Calculated properties

[r²SCAN] MgB2Si2 (space group P21/c): DOS within ~0.4 eV of EF = 0.224 states/eV per atom
[r2SCAN+rVV10] Mg3S2Te (space group P3m1), Al dopant on a Mg site (next to 1 S and 3 Te), 1 out of 12 (remark: doubtful: it includes the strain energy of another functional's geometry): substitutional energy = 2.27 eV
[r²SCAN] Hf3Ge2(100) surface (space group P4/mbm), film thickness 14.2 Å (remark: doubtful: it includes the strain energy of another functional's geometry): surface energy = 2.30 J/m2
[PBEsol] KPd2O3 (space group R-3m), neutral missing O atom, cell size N_atoms = 24: average outward displacement of the defect's nearest neighbors = -0.081 Å, displacement d_max of the most displaced host atom = 0.158 Å
[PBE+D3(BJ)] PbF4 (space group I4/mmm) (remark: doubtful): harmonic mean of the directional hole effective masses = 3.503 m0
[LDA] rock salt MgTe, neutral missing Te atom, cell size N_atoms = 54: calculated widest DOS gap near the Fermi level EF = 0.441 eV, calculated electronic gap between occupied and empty levels = 0.000 eV; vs experiment: undoped MgTe (F-43m): band gap = 3.5 eV (quoted in the Experimental column of Table 1)
[PBEsol] KTaO3 (space group P4/mmm), neutral missing K atom, biaxially strained by -1% in the (001) plane, supercell of 30 atoms, pure-element chemical potentials (remark: doubtful: it includes the strain energy of another functional's geometry): defect formation enthalpy ΔHf = 4.51 eV
[PBE+D3(BJ)] TaSn2S5Se (space group Cm): V/N = 22.9 Å^3/atom